Ag2Pt3 in C2/m; PET-MAD-S 1.6 (machine-learned potential); bulk elastic modulus: 151 GPa
Al4N3P in P3m1; DFT (PBEsol); bulk elastic modulus: 151 GPa
TiZrO4 in I-4m2; rigid-ion Morse (force field); bulk elastic modulus: 194 GPa; vs expt.: TiZrO4 (columbite-type (alpha-PbO2), disordered cations, Pbcn): bulk modulus = 144 GPa (ceramic, 300 K, high-pressure x-ray diffraction)
CdPbSSe in P3m1; PET-MAD-S 1.6 (machine-learned potential); bulk elastic modulus: 60 GPa
AlGa3N2P2 in Pm; DFT (PBEsol); bulk elastic modulus: 119 GPa
Cd2TeS in P-4m2; DFT (PBEsol); bulk elastic modulus: 50 GPa
HgMgLi2 in P4/mmm; MACE-MPA-0 (machine-learned potential); bulk elastic modulus: 30 GPa
MgZn3O4 in P-43m; DFT (LDA); bulk elastic modulus: 153 GPa
Pb6S5Se in P-3m1; DFT (PBEsol); bulk elastic modulus: 59 GPa
rock-salt SnSe in Fm-3m; PET-OMAD-S (machine-learned potential); bulk elastic modulus: 57 GPa; vs expt.: SnSe (alpha-SnSe, GeS type, orthorhombic Pnma): bulk modulus = 31.1 GPa (synchrotron powder XRD in DAC)
In2SeS in P-3m1; PBE+D3(BJ); bulk elastic modulus: 30 GPa
Y2AsPO8 in I-4m2; DFT (PBE); bulk elastic modulus: 126 GPa
PdPtSTe in Pmm2; PET-MAD-S 1.6 (machine-learned potential); bulk elastic modulus: 93 GPa
LaLu in P-6m2; DFT (PBEsol); bulk elastic modulus: 35 GPa
D03-ordered CoFe3; MACE-MPA-0 (machine-learned potential); bulk elastic modulus: 210 GPa
Ba2SrTi3O9 in P3m1; rigid-ion Morse (force field) (remark: doubtful); bulk elastic modulus: 164 GPa
Li2AlGaTe4 in I-4; PET-OMat-S (machine-learned potential); bulk elastic modulus: 27 GPa
SnPbAg in Fmmm; MACE-MPA-0 (machine-learned potential); bulk elastic modulus: 48 GPa
ZrTiNbN3 in Imm2; SevenNet-0 (machine-learned potential); bulk elastic modulus: 282 GPa
CaLi2Si in P4/mmm; DFT (PBE); bulk elastic modulus: 29 GPa
PbSrCs2F6 in Fm-3m; PET-MAD-S 1.6 (machine-learned potential); bulk elastic modulus: 43 GPa
CoNaOTe in R3m; SevenNet-l3i5 (machine-learned potential); bulk elastic modulus: 52 GPa
Cu3AgO2 in R-3m; DFT (PBE) (remark: doubtful); bulk elastic modulus: 70 GPa
ZnMg3S2O2 in Cmmm; BLYP+D3; bulk elastic modulus: 81 GPa
Co6MoW in P-6m2; SevenNet-l3i5 (machine-learned potential); bulk elastic modulus: 255 GPa
Mg4CoO5 in Immm; MACE-MPA-0 (machine-learned potential); bulk elastic modulus: 148 GPa
Ga3InPAs2Sb in Pm; MACE-MPA-0 (machine-learned potential); bulk elastic modulus: 52 GPa
GaIn11La2Li2 in Fmm2; PET-OMat-S (machine-learned potential); bulk elastic modulus: 44 GPa
CaMgO4 in P21/c; MACE-MPA-0 (machine-learned potential); bulk elastic modulus: 111 GPa
NbTaTe8 in P422; PET-OMat-S (machine-learned potential); bulk elastic modulus: 28 GPa
HgCd2MgTe4 in Cm; SevenNet-0+D3(BJ) (machine-learned potential); bulk elastic modulus: 39 GPa
Ag in Fm-3m; EAM (force field); bulk elastic modulus: 104 GPa; vs expt.: bulk modulus = 103.6 GPa (fcc, 298 K)